DFT results

| Crystal | Space group | Case | Method | Remark | Theoretical band gap [eV] | measured |
|---|---|---|---|---|---|---|
| yttrium indium nitride (Y3In5N8) | Cmm2, No. 35 | - | HSE03 | - | 1.91 | - |
| SnZnO2 | Pmma | - | HSE06 hybrid DFT | - | 0.68 | - |
| B4 magnesia | - | biaxially strained by +3% in the (11-20) plane | GW (G0W0 from PBE) | - | 5.54 | unstrained MgO (Fm-3m): band gap = 7.8 eV |
| AuInPCl | Pmn2_1, No. 31 | - | PBE+D3(BJ) | - | 0.00 | - |
| rhombohedral germanium monotelluride | - | biaxially strained by -2% in the (0001) plane | DFT (PBEsol) | doubtful: the gap is so narrow that the bands may be crossed or inverted | 0.07 | unstrained GeTe (distorted rock salt, R3m): band gap = 0.6 eV |
| Co-Cu-Sn compound CoCuSn2 | P-3m1, No. 164 | biaxially strained by -2.4% in the (11-20) plane | DFT (PBEsol) | - | 0.00 | - |
| CuGaOTe | P3m1 | at 1.5 GPa | PBE+U | - | 0.00 | - |
| CsCl-type TiZn | - | biaxially strained by -1.6% in the (001) plane | DFT (PBE) | - | 0.00 | - |
| ordered Li4Si0.5Ge0.5O4 | Amm2, No. 38 | - | DFT (PBE) | - | 4.63 | - |
| ordered W0.5Mo0.5S2 | - | isolated sheet | HSE03 | - | 2.19 | - |
| ordered Hf0.25Zr0.5Ti0.25O2 | Pm, No. 6 | shear strain of +3.6% between the [010] and [100] directions | HSE06 hybrid DFT | - | 3.88 | - |
| potassium sodium silver chloride (K4NaAgCl6) | Cmmm, No. 65 | - | HSE06@PBE | - | 4.28 | - |
| BiSbTe3 | - | isolated sheet | HSE06@PBE | - | 1.14 | - |
| MoTiSe3Te | P21/m | +0.5% uniaxial strain along [100] | DFT-LDA | - | 0.00 | - |
| TeSe5 | C2, No. 5 | external pressure of 3 GPa | r2SCAN meta-GGA | - | 0.50 | - |
| wurtzite indium(III) phosphide | - | - | GW (G0W0 from PBE) | - | 0.98 | InP (P63mc): band gap = 1.42 eV (nanostructure, 300 K, photoluminescence) |
| ZrGe2SiO8 | Cmmm, No. 65 | - | WC | - | 2.10 | - |
| TiW2Si2C5 | R3m, No. 160 | - | MS2 | - | 0.00 | - |
| strontium titanium hafnium oxide (SrTi2HfO6) | P4/mmm, No. 123 | - | DFT (PBEsol) | - | 0.00 | - |
| Sn2Si6C7Ge | P3m1, No. 156 | biaxially strained by +1.6% in the (0001) plane | DFT-LDA | - | 0.00 | - |
| palladium thiophosphate | P-3m1, No. 164 | [1-100] axis strained uniaxially by -1.5% | HSE06@PBE | - | 2.51 | unstrained Pd3P2S8 (P-3m1): optical gap = 2.2 eV (approximate value) |
| GaB3N2P2 | P3m1 | on the lattice of AlB3N2P2 | GFN1-xTB (tight binding) | - | 0.00 | - |
| wurtzite aluminum nitride | - | - | HSEsol | - | 5.34 | band gap = 6.2 eV (2H, 300 K) |
| BaPbAsI | Pmm2, No. 25 | - | B3LYP | - | 1.04 | - |
| tin zinc selenide (SnZnSe2) | P4/mmm, No. 123 | lattice fixed to that of SnZnTe2 | DFT (PBE) | - | 0.00 | - |
| lead tellurite | P2_1/m, No. 11 | - | r2SCANh | - | 3.18 | - |
| Li4Cd2HfGeS8 | Pm, No. 6 | external pressure of 0.5 GPa | HSE06 hybrid DFT | - | 3.59 | - |
| bismuth indium gallium oxide (BiInGa2O6) | P-3m1, No. 164 | - | DFT (PBE) | - | 0.94 | - |
| rutile stannic oxide | P4_2/mnm, No. 136 | - | DFT-LDA | - | 1.30 | band gap = 3.7 eV (n-type) |
| Au-Cu-Sn compound AuCuSn2 | R-3, No. 148 | biaxially strained by +2% in the (0001) plane | PW91 | - | 0.00 | - |
| Hf2ZrS3Se3 | - | isolated sheet | SCAN | - | 1.04 | - |
| tin(II) sulfide | - | isolated sheet, +1.5% in-plane biaxial strain | DFT-LDA | - | 1.27 | - |